Computed values

BaSe₃ in No. 113, [100] axis strained uniaxially by +3.6% by HSE06 hybrid DFT => computed band-gap energy 1.75 eV; vs measured: unstrained BaSe3 (P-421m): band gap = 1.6 eV (powder, optical absorption edge)
InGa5N6 in P3m1 by B3LYP => computed band-gap energy 2.40 eV
LaBS₃ in No. 12 by evGW0@r²SCAN => computed band-gap energy 3.73 eV; vs measured: LaBS3 (Pna21): band gap = 3.18 eV
SnZnZr₆ in No. 200 by SG4 => computed band-gap energy 0.00 eV